r2SCAN run on TaY3O7 (space group Cmcm) finished: lattice parameter a = 7.405 angstrom, unit-cell edge length b = 10.49 angstrom, c = 7.466 angstrom, density = 6.411 g/cc, average distance from each atom to its closest neighbor = 2.090 angstrom
r2SCAN run on Al3P2Sb (space group I-4m2), uniaxial strain ε = +2% along [001] finished: lattice parameter a = 4.008 angstrom, c = 17.45 angstrom, density = 3.135 g/cc, average distance from each atom to its closest neighbor = 2.445 angstrom, shortest Al–neighbor distance in the first coordination shell = 2.411 angstrom, longest Al–neighbour distance in the first coordination sphere = 2.614 angstrom
r2SCAN run on AlMoV4 (space group P4/mmm), at 2 GPa finished: lattice parameter a = 3.066 angstrom, c = 8.777 angstrom, density = 6.574 g/cc, average distance from each atom to its closest neighbor = 2.579 angstrom, shortest Al–neighbor distance in the first coordination shell = 2.653 angstrom, longest Al–neighbour distance in the first coordination sphere = 3.066 angstrom
r2SCAN run on Mg2Cd3SeS4 (space group Cm) finished: lattice parameter a = 13.72 angstrom, unit-cell edge length b = 4.139 angstrom, c = 10.10 angstrom, density = 3.948 g/cc, average distance from each atom to its closest neighbor = 2.499 angstrom, conventional unit-cell parameter β = 119.6 °
r2SCAN run on BaPt2Zn2 (space group I4/mmm) finished: lattice parameter a = 4.363 angstrom, c = 10.97 angstrom, density = 10.46 g/cc, average distance from each atom to its closest neighbor = 2.741 angstrom, shortest Pt–neighbor distance in the first coordination shell = 2.583 angstrom, longest Pt–neighbour distance in the first coordination sphere = 2.721 angstrom
r2SCAN run on TaHfB4 (space group P6/mmm) finished: lattice parameter a = 3.113 angstrom, c = 6.770 angstrom, density = 11.77 g/cc, average distance from each atom to its closest neighbor = 2.021 angstrom
r2SCAN run on SnCdF6 (space group Fm-3m), at 16 GPa finished: lattice parameter a = 7.967 angstrom, density = 4.533 g/cc, average distance from each atom to its closest neighbor = 1.929 angstrom, mean bond length between the Sn site and its 6 nearest neighbours = 1.908 angstrom
PBEsol run on Mg2SrAs2 (space group P-3m1) finished: lattice parameter a = 4.399 angstrom, c = 7.342 angstrom, density = 3.860 g/cc, average distance from each atom to its closest neighbor = 2.770 angstrom, shortest As–neighbor distance in the first coordination shell = 2.669 angstrom, longest As–neighbour distance in the first coordination sphere = 2.717 angstrom
r²SCAN+D3(BJ) run on ordered As2Se1.5Te1.5 (space group Cm), biaxially strained by -3% in the (100) plane finished: lattice parameter a = 20.17 angstrom, unit-cell edge length b = 3.787 angstrom, c = 6.569 angstrom, density = 6.124 g/cc, average distance from each atom to its closest neighbor = 2.674 angstrom, shortest Se–neighbor distance in the first coordination shell = 2.511 angstrom
r2SCAN run on HfS (space group I41md), biaxially strained by -1% in the (001) plane finished: lattice parameter a = 3.364 angstrom, c = 11.94 angstrom, density = 10.35 g/cc, average distance from each atom to its closest neighbor = 2.582 angstrom, shortest Hf–neighbor distance in the first coordination shell = 2.582 angstrom, longest Hf–neighbour distance in the first coordination sphere = 2.599 angstrom
r2SCAN run on AlCu3S4 (space group I-42m) finished: lattice parameter a = 5.207 angstrom, c = 10.56 angstrom, density = 4.011 g/cc, average distance from each atom to its closest neighbor = 2.265 angstrom
r2SCAN run on RbKH2 (space group R3m) finished: lattice parameter a = 4.019 angstrom, c = 21.02 angstrom, density = 2.143 g/cc, average distance from each atom to its closest neighbor = 2.874 angstrom
r²SCAN+D3(BJ) run on NbWSSe3 (space group P3m1), -0.8% biaxial strain in the (0001) plane finished: lattice parameter a = 3.321 angstrom, c = 12.78 angstrom, density = 7.425 g/cc, average distance from each atom to its closest neighbor = 2.514 angstrom, shortest Nb–neighbor distance in the first coordination shell = 2.452 angstrom, longest Nb–neighbour distance in the first coordination sphere = 2.583 angstrom
r2SCAN run on Zn5MgO6 (space group P-3m1), at 12 GPa finished: lattice parameter a = 2.955 angstrom, c = 14.46 angstrom, density = 6.788 g/cc, average distance from each atom to its closest neighbor = 2.085 angstrom, shortest Zn–neighbor distance in the first coordination shell = 2.093 angstrom, longest Zn–neighbour distance in the first coordination sphere = 2.101 angstrom
PBEsol run on WVZr2 (space group R-3m) finished: lattice parameter a = 4.662 angstrom, c = 11.56 angstrom, density = 9.551 g/cc, average distance from each atom to its closest neighbor = 2.858 angstrom
r2SCAN run on CuVTi2 (space group P42/mmc) finished: lattice parameter a = 4.875 angstrom, c = 4.837 angstrom, density = 6.072 g/cc, average distance from each atom to its closest neighbor = 2.475 angstrom, avg. distance from Ti to its 14 NNs = 2.828 angstrom
HSE06 run on SrBaFr2F6 (space group Fm-3m), biaxially strained by +1% in the (111) plane finished: lattice parameter a = 9.930 angstrom, density = 5.327 g/cc, average distance from each atom to its closest neighbor = 2.635 angstrom, shortest Fr–neighbor distance in the first coordination shell = 3.473 angstrom, longest Fr–neighbour distance in the first coordination sphere = 3.536 angstrom, εzz (z normal to the (111) plane) = -1.110 %
HSE06 run on Li2MgCdBiSb (space group Pmm2) finished: lattice parameter a = 4.760 angstrom, unit-cell edge length b = 4.761 angstrom, c = 6.720 angstrom, density = 5.247 g/cc, average distance from each atom to its closest neighbor = 2.897 angstrom, shortest Bi–neighbor distance in the first coordination shell = 2.909 angstrom
r2SCAN run on V2NbSiC4 (space group P3m1) finished: lattice parameter a = 3.188 angstrom, c = 10.69 angstrom, density = 4.780 g/cc, average distance from each atom to its closest neighbor = 1.947 angstrom
r2SCAN run on VSi2 (space group Fddd), biaxially strained by -1.5% in the (100) plane finished: lattice parameter a = 4.531 angstrom, unit-cell edge length b = 7.840 angstrom, c = 8.239 angstrom, density = 4.861 g/cc, average distance from each atom to its closest neighbor = 2.430 angstrom, shortest V–neighbor distance in the first coordination shell = 2.451 angstrom [lab value: unstrained VSi2 (P6222): density = 4.6 g/cm³ (300 K)]
HSE06 run on AlGa6AsSb6 (space group Imm2), uniaxial strain ε = -0.5% along [100] finished: lattice parameter a = 4.274 angstrom, unit-cell edge length b = 30.09 angstrom, c = 6.084 angstrom, density = 5.308 g/cc, average distance from each atom to its closest neighbor = 2.600 angstrom, shortest Al–neighbor distance in the first coordination shell = 2.531 angstrom
r2SCAN run on Na2BeGeSe3S (space group P1) (remark: doubtful: two programs disagree under PBEsol) finished: lattice parameter a = 6.227 angstrom, unit-cell edge length b = 6.358 angstrom, c = 6.362 angstrom, longest Na–neighbour distance in the first coordination sphere = 3.010 angstrom
PBEsol run on Ga3NP2 (space group Imm2), biaxially strained by +0.8% in the (001) plane finished: lattice parameter a = 3.654 angstrom, unit-cell edge length b = 11.02 angstrom, c = 5.042 angstrom, density = 4.664 g/cc, average distance from each atom to its closest neighbor = 2.102 angstrom, shortest Ga–neighbor distance in the first coordination shell = 1.962 angstrom
r2SCAN run on AgCd2AlS4 (space group I-42m) finished: lattice parameter a = 5.817 angstrom, c = 11.00 angstrom, density = 4.354 g/cc, average distance from each atom to its closest neighbor = 2.370 angstrom
r2SCAN run on GaHf2Sb3 (space group P-4m2), at 3 GPa finished: lattice parameter a = 3.873 angstrom, c = 8.605 angstrom, density = 10.19 g/cc, average distance from each atom to its closest neighbor = 2.874 angstrom [lab value: GaHf2Sb3 (P-4m2) at ambient pressure: a = 3.898, c = 8.627 Å (X-ray powder diffraction)]
HSE06+D3 run on CdI2-type VI2 (space group P-3m1), uniaxial strain ε = -1.5% along [1-100] finished: lattice parameter a = 4.059 angstrom, c = 6.897 angstrom, density = 5.096 g/cc, average distance from each atom to its closest neighbor = 2.837 angstrom, shortest V–neighbor distance in the first coordination shell = 2.837 angstrom, longest V–neighbour distance in the first coordination sphere = 2.850 angstrom [lab value: unstrained VI2 (CdI2 type, P-3m1): a = 4.058, c = 6.753 Å; unstrained VI2 (hexagonal, P-3m1): density = 5000 kg/m³]
r2SCAN run on LaYO3 (space group P-3m1), -1% uniaxial strain along [0001] finished: lattice parameter a = 3.808 angstrom, c = 11.87 angstrom, density = 6.148 g/cc, average distance from each atom to its closest neighbor = 2.345 angstrom, shortest La–neighbor distance in the first coordination shell = 2.310 angstrom, longest La–neighbour distance in the first coordination sphere = 2.679 angstrom
r2SCAN run on ordered In0.5Ga0.5S (space group Pmn21) finished: lattice parameter a = 3.796 angstrom, unit-cell edge length b = 10.14 angstrom, c = 4.761 angstrom, density = 4.508 g/cc, average distance from each atom to its closest neighbor = 2.426 angstrom, shortest S–neighbor distance in the first coordination shell = 2.325 angstrom
r2SCAN run on InCdTi10 (space group C2/m), uniaxial strain ε = -1% along [100] finished: lattice parameter a = 8.274 angstrom, unit-cell edge length b = 8.308 angstrom, c = 6.518 angstrom, density = 5.517 g/cc, average distance from each atom to its closest neighbor = 2.868 angstrom, shortest Cd–neighbor distance in the first coordination shell = 2.931 angstrom
r2SCAN run on BiSbGeO5 (space group Cm), uniaxial strain ε = +1.6% along [001] finished: lattice parameter a = 5.397 angstrom, unit-cell edge length b = 15.83 angstrom, c = 5.516 angstrom, density = 6.816 g/cc, average distance from each atom to its closest neighbor = 1.903 angstrom, shortest Ge–neighbor distance in the first coordination shell = 1.731 angstrom
PBEsol run on Ru4CrV3 (space group Im-3m) finished: lattice parameter a = 5.937 angstrom, density = 9.668 g/cc, average distance from each atom to its closest neighbor = 2.571 angstrom
HSE06 run on Ba2RuInO6 (space group Fm-3m), +0.5% biaxial strain in the (111) plane (remark: not the ground state) finished: lattice parameter a = 8.205 angstrom, density = 7.054 g/cc, average distance from each atom to its closest neighbor = 2.157 angstrom, shortest In–neighbor distance in the first coordination shell = 2.154 angstrom, longest In–neighbour distance in the first coordination sphere = 2.154 angstrom, εzz (z normal to the (111) plane) = -0.367 %